According to PBE0@PBE, ordered NaCl0.5Br0.5 [No. 166] ((10-10)-plane biaxial strain: -1%) has a theoretical direct gap E_g,dir of 6.117 eV.

At the PBE level, ordered Sc0.5Ga0.5BN2 [No. 111] (+1.6% axial strain along [110] at fixed cross-section) shows a theoretical band gap of 2.29 eV.

At the PET-OMAD-S (machine-learned potential) level, Ga8P5N2Sb [R3m] shows a ΔE_f of -0.20 eV per atom.

At the PBEsol level, Ba2O9PbTi3 [No. 164] shows an elastic modulus C13 of 104.7 GPa, an elastic modulus C33 of 340.4 GPa, an elastic modulus C44 of 103.2 GPa, a polycrystalline Poisson's ratio ν (Hill average) of 0.251, a polycrystalline longitudinal elastic wave velocity v_l of 6.912 km s⁻¹ and a transverse wave speed c_T in a polycrystalline solid of 3.983 km s⁻¹.

At the PBE level, alpha-Sn shows a V/N of 36.9 Å3/atom. When it is measured, the volume is 34.19 Å³/atom (diffraction).

According to PBE+D3(BJ), GaS2Se2V [No. 115] ((001)-plane biaxial strain: -1.5%) has an out-of-plane strain ε_⊥ for the (001) orientation of 1.027 %.

According to PBEsol, zinc-blende CdSe [F-43m] (at 2 GPa) has a cell parameter a of 6.020 Å, a volumetric mass density of 5.826 g/cm3, a mean distance to the closest neighbouring atom of 2.607 Å, a minimum first-shell coordination distance d_min of Se of 2.607 Å, a longest Se bond length in the first coordination shell of 2.607 Å and a ΔV/V of -3.365 %. Experiment gives CdSe (cubic, F-43m) at ambient pressure a = 6.05 Å (300 K). Experiment gives CdSe (zincblende, F-43m) at ambient pressure a density of 5.74 g/cm³ (300 K).

According to revPBE, N2SiZn [No. 156] has a theoretical band gap of 0.61 eV.